Computed values

When a sheet of GeP (space group R-3m) (1-layer slab) is calculated with DFT (r2SCAN) (remark: doubtful: it includes the strain energy of another functional's geometry), the formation enthalpy is 0.00 eV per atom.
When BaAl2S2Se2 (space group Cccm) is calculated with WC (remark: doubtful: it includes the strain energy of another functional's geometry), the formation enthalpy is -1.40 eV per atom.
When Na4Ag2I5Cl (space group C2/m) is calculated with MACE-MPA-0 (machine-learned potential), the formation enthalpy is -1.10 eV per atom.
When Zr2WCr3 (space group R-3m) is calculated with TM, the formation enthalpy is 0.00 eV per atom.
We ran SevenNet-l3i5 (machine-learned potential) on tetragonal PdF₂ (remark: doubtful: it relaxed to a cell whose proportions differ from the given one's by over 8%) and found that its formation enthalpy is -1.13 eV per atom. When it is measured, the formation enthalpy is -495 kJ/mol (at 298 K, by solution calorimetry).
When Ga₂In₆Te₆SeS (space group P1) is calculated with DFT (PBEsol), the formation enthalpy is -0.30 eV per atom.
When Zr2Te3Se (space group Cm) is calculated with MACE-MPA-0 (machine-learned potential), the formation enthalpy is -0.94 eV per atom.
We ran DFT (PBEsol) on Pt₈Hf (space group I4/mmm) and found that its formation enthalpy is -0.53 eV per atom.
We ran hybrid DFT (HSE06) on Ti2Co3Al2 (space group R3m) (remark: doubtful: it includes the strain energy of another functional's geometry) and found that its formation enthalpy is -0.14 eV per atom.
When Sb2OSSe (space group C2/m) is calculated with r²SCAN+D3(BJ)-ATM, the formation enthalpy is -0.70 eV per atom.
We ran PET-OMat-S+D3(BJ) (machine-learned potential) on LaH₂I (space group P-3m1) and found that its formation enthalpy is -1.13 eV per atom.
We ran DFT (r2SCAN) on Bi₂InY (space group P4/mmm) and found that its formation enthalpy is -0.48 eV per atom.
When Zn₂LaAs₂ (space group P-3m1) is calculated with SevenNet-0 (machine-learned potential), the formation enthalpy is -0.77 eV per atom.
When SrCaPdGa (space group Amm2) is calculated with hybrid DFT (HSE06) (remark: doubtful: it includes the strain energy of another functional's geometry), the formation enthalpy is -0.60 eV per atom.
We ran PET-OMAD-S (machine-learned potential) on In2Al3GaAs4Sb2 (space group P1) and found that its formation enthalpy is -0.24 eV per atom.
When Pd₆Ti₂HfZr₃ (space group Cmmm) is calculated with optB88-vdW, the formation enthalpy is -0.61 eV per atom.
When MnNi3 (space group I4/mmm) is calculated with vdW-DF2 (remark: not the ground state; doubtful: it includes the strain energy of another functional's geometry), the formation enthalpy is 0.01 eV per atom.
When PdRh₂Ti₃ (space group P4/mmm) is calculated with r²SCAN+SOC (remark: doubtful: it includes the strain energy of another functional's geometry), the formation enthalpy is -0.70 eV per atom.
When Cd₅ZnHg₄S₆Te₄ (space group Cm) is calculated with DFT (r2SCAN), the formation enthalpy is -0.49 eV per atom.
When SnAuSbTe₃ (space group P2₁/m) is calculated with PET-OMat-S (machine-learned potential), the formation enthalpy is -0.12 eV per atom.
When MgCaSr₁₀Ba₁₂ (space group C2/m) is calculated with DFT (r2SCAN), the formation enthalpy is 0.02 eV per atom.
We ran SOGGA on ordered LuSe₀.₇₅S₀.₂₅ (space group Pm-3m) and found that its formation enthalpy is -1.67 eV per atom.
When BaZrO3 (space group I4/mcm) is calculated with DFT (r2SCAN), the formation enthalpy is -3.65 eV per atom. In the lab, BaZrO3 (Pm-3m) shows a formation enthalpy of -3.689 eV/atom (298 K, Barin's thermochemical tables).
We ran DFT (r2SCAN) on Mn₅Ti₆ZrSc₄P₈ (space group Cmm2) (remark: doubtful) and found that its formation enthalpy is -1.07 eV per atom.